Computed values

1. W4SeS7 (space group R3m), +1% biaxial strain in the (0001) plane, other dimensions held: vdW-DF-C09 theoretical smallest direct gap 1.698 eV
2. ordered Mg0.5Zn0.5O (space group Pm, #6): PBE+D3(BJ) theoretical smallest direct gap 1.745 eV; vs expt.: Mg0.5Zn0.5O (alloy, P63mc): band gap 4.5 eV (film)
3. AsSbSeTe2, nanosheet: HSEsol theoretical smallest direct gap 0.920 eV
4. 10H-SiC (space group P3m1, #156), +2% uniaxial strain along [0001]: GGA-PBEsol theoretical smallest direct gap 2.985 eV; vs expt.: unstrained SiC (cubic, F-43m): smallest direct gap 6.0 eV (300 K)